Rb3YCl6 [R-3]
functional: LDA
lowest Γ-point phonon frequency excluding acoustic modes (imaginary reported as negative): 50.53 cm⁻¹

ScRhNiZn [F-43m]
functional: PET-OMat-S (machine-learned potential)
remark: without LO-TO splitting
highest optical phonon frequency at Γ: 246 cm⁻¹

KLu2NbO6 [C2/m]
functional: r2SCAN
mean nearest-neighbour (NN) distance of niobium for a coordination number of 5: 1.933 angstrom

GaAl2N2P [P3m1], uniaxial strain ε = -2.25% along [11-20]
functional: r2SCAN
remark: doubtful
total EPC strength λ: 0.138
mean free path of electrons at 300 K: 45.92 nm

ordered Hg0.2Zn0.8S0.4Se0.6 [R3m]
functional: r2SCAN
V/N: 22.7 A^3/atom

ordered GaP0.25As0.75 [Amm2]
functional: LDA
calculated minimum direct energy gap: 0.685 eV
measured: GaP0.25As0.75 (alloy, F-43m): band gap = 1.72 eV (film, photoluminescence)

Ti3Ag [Pm-3n]
functional: PET-OMat-S (machine-learned potential)
V/N: 17.0 A^3/atom
measured: Ti3Ag (P4/mmm): volume = 17.31 Å³/atom (diffraction)

SrAuO2 [C2/m]
functional: r2SCAN
remark: without LO-TO splitting
highest optical phonon frequency at Γ: 588 cm⁻¹

ScRuGa [Imma]
functional: LDA
density of states within about 0.2 eV of the Fermi energy: 0.707 states/eV per atom

SrCa3Pt [Pm-3m]
functional: PBEsol
lowest Γ-point phonon frequency excluding acoustic modes (imaginary reported as negative): 43.34 cm⁻¹
total EPC strength λ: 0.147
mean free path of electrons at 300 K: 16.10 nm

Cu2TiSe3 [C2/m], cell parameters taken from Cu2HfSe3
functional: HISS+SOC
calculated electronic band gap: 1.25 eV

ZnGeTe2 [P3m1]
functional: rev-vdW-DF2
elastic constant C13: 25.26 GPa
elastic constant C33: 63.91 GPa
elastic constant C44: 20.19 GPa
ν_H: 0.277

LiAgSe [Cmme]
functional: MACE-MPA-0 (machine-learned potential)
formation energy: -0.67 eV/atom

ZrAs2O6F2 [P-3m1], at a pressure of 6 GPa
functional: r²SCAN+D3(BJ)
remark: without LO-TO splitting
highest optical phonon frequency at Γ: 1043 cm⁻¹

ordered Sc0.625Al0.375N [P4mm]
functional: SG4
V/N: 10.2 A^3/atom

KZrTe2 [R3m]
functional: PBEsol
remark: doubtful: it relaxed to a cell whose proportions differ from the given one's by over 8%
density of states within about 0.4 eV of the Fermi energy: 0.483 states/eV per atom

LiLuS2 [I4_1/amd]
functional: mTASK
harmonic mean of the directional hole effective masses: 0.660 mₑ

Cu2Te [P4_32_12]
functional: PBEsol
V/N: 18.3 A^3/atom

V3Se2 [I4/mmm]
functional: r²SCAN+D3(BJ)
bulk elastic modulus: 80 GPa

Fe3N2 [I4/mmm], uniaxial strain ε = +1.5% along [100]
functional: HSE06
remark: not the ground state
density of states within about 0.4 eV of the Fermi energy: 0.326 states/eV per atom
largest local spin magnetic moment μ_spin: 3.765 Bohr magnetons
strain energy: 2.039 meV atom⁻¹
tension-positive uniaxial stress: 3.890 GPa

Ga4BSb5 [Imm2]
functional: LAK
remark: doubtful: it includes the strain energy of another functional's geometry
formation energy: -0.07 eV/atom

chalcopyrite ZnSnP2 [I-42d], at a pressure of 2 GPa
functional: r2SCAN
volumetric strain: -2.503 %

CaPb2F6 [Immm]
functional: PBEsol
polycrystalline shear wave velocity: 1.970 km s⁻¹
Θ_D (elastic): 262.8 K

Pb4SnS5 [I4/mmm]
functional: PBEsol
formation energy: -0.54 eV/atom

MgHfRhGa [F-43m]
functional: PBEsol+DMFT
max. long-lived d moment (PM state): 0.077 Bohr magnetons
max. d-shell μ_inst: 1.179 Bohr magnetons
quasiparticle mass enhancement: 1.051

ZrAu6Al [P4/mmm]
functional: WC
remark: doubtful: it includes the strain energy of another functional's geometry
formation energy: -0.26 eV/atom

NbOs3 [Pm-3m]
functional: PBEsol
density of states within about 0.2 eV of the Fermi energy: 1.044 states/eV per atom
mean Fermi speed: 4.958 10⁵ m/s

ordered Ta0.5Nb1.5CN [P-6m2]
functional: PBEsol
elastic constant C33: 642.4 GPa
elastic constant C44: 129.0 GPa
ν_H: 0.281
longitudinal acoustic velocity (polycrystalline average): 7.477 km s⁻¹
polycrystalline shear wave velocity: 4.125 km s⁻¹
Θ_D (elastic): 621.3 K

NaICl [P1]
functional: HSE06
remark: without LO-TO splitting
highest optical phonon frequency at Γ: 311 cm⁻¹

MgBeCu2F8 [P-1]
functional: HSE06
remark: doubtful: two programs disagree under PBEsol
calculated electronic band gap: 4.71 eV

Pt2AgGa [I4/mmm]
functional: r²SCAN-L
V/N: 15.7 A^3/atom

MnAl4 [Im-3m]
functional: LDA
density of states within about 0.4 eV of the Fermi energy: 0.639 states/eV per atom
largest local spin magnetic moment μ_spin: 0.736 Bohr magnetons